Calculated properties

compound & symmetry & case & functional & remark & result & lab value \\
\hline
rhombohedral antimony & R-3m, rhombohedral & (11-20) plane strained biaxially by -1% & HSE12 & without LO-TO splitting & highest Γ-point phonon frequency 173 cm⁻¹ & Sb (R-3m): highest zone-centre phonon 150 cm⁻¹ (at room temperature, by Raman spectroscopy, on crystalline antimony of 99.999% purity) \\
InRh$_4$ZrMg$_2$ & P4/mmm, tetragonal & - & DFT-PBEsol & doubtful: the average over energy may be far from the value at the Fermi level itself, and can even change the other way & D(E) averaged from about 0.2 eV below to about 0.2 eV above E$_F$ 0.229 states/eV per atom & - \\
NbTi$_2$Te$_2$ & I4/mmm, tetragonal & using the Hf$_2$NbTe$_2$ cell parameters & r2SCAN+D3(BJ) & - & softest optical mode frequency at q = 0 (negative if unstable) 11.79 cm⁻¹ & - \\
CuCsFr$_2$F$_6$ & Fm-3m, cubic & using the Fr$_2$CsAgF$_6$ cell parameters & DFT-HSE06 & without LO-TO splitting & highest Γ-point phonon frequency 466 cm⁻¹ & - \\
ordered Ge$_{0.625}$Si$_{0.375}$ & R3m, rhombohedral & - & HSEsol & - & softest optical mode frequency at q = 0 (negative if unstable) 62.75 cm⁻¹ & - \\
Ta$_4$Ti & R-3m, rhombohedral & - & DFT-PBEsol & - & bulk modulus K 188 GPa & - \\
beta-PbO2 & P42/mnm & +1.2% biaxial strain in the (100) plane & vdW-DF3-opt1 & - & V/N 14.4 A^3/atom & unstrained PbO2 (P42/mnm): volume 13.87 Å³/atom (diffraction) \\
CaGeTe2 & R-3m & - & DFT (LDA) & - & Debye temperature from elastic wave velocities 267.4 K & - \\
ordered Mg$_{0.75}$Zn$_{0.25}$O & Cmmm, orthorhombic & - & DFT-HSE06 & - & computed energy gap 5.28 eV & - \\
Ir2ZnAl & I4/mmm & - & DFT-HSE06 & - & computed energy gap 0.00 eV & - \\
rutile tin dioxide & - & - & DFT-HSE06 & - & V/N 12.0 A^3/atom & volume 11.92 Å³/atom (diffraction) \\
Cd$_2$OTe & I-42d, tetragonal & - & DFT-r2SCAN & - & V/N 23.8 A^3/atom & - \\
ordered ScInSe$_{2.5}$S$_{0.5}$ & Cm, monoclinic & - & r2SCAN+D3(BJ) & - & bulk modulus K 36 GPa & - \\
wurtzite-stannite HgCu$_2$GeS$_4$ & - & - & DFT-r2SCAN & - & V/N 19.9 A^3/atom & HgCu2GeS4 (I-42m): volume 19.84 Å³/atom (diffraction) \\
ordered ZrSi$_{0.75}$Ge$_{0.25}$ & Pm, monoclinic & - & DFT-PBEsol & - & D(E) averaged from about 0.4 eV below to about 0.4 eV above E$_F$ 0.308 states/eV per atom; highest Gamma-point phonon wavenumber of the calculated cell 396.1 cm⁻¹; ΔE$_{mix}$ vs. Pnma ZrSi and Pnma ZrGe 3.756 meV per atom & - \\
RuTa$_2$Zr & P4mm, tetragonal & - & PBEsol+DMFT & - & maximum PM-phase persistent d-shell moment 0.055 μB; maximum equal-time d-shell moment 1.498 μB; quasiparticle mass renormalisation 1.030 & - \\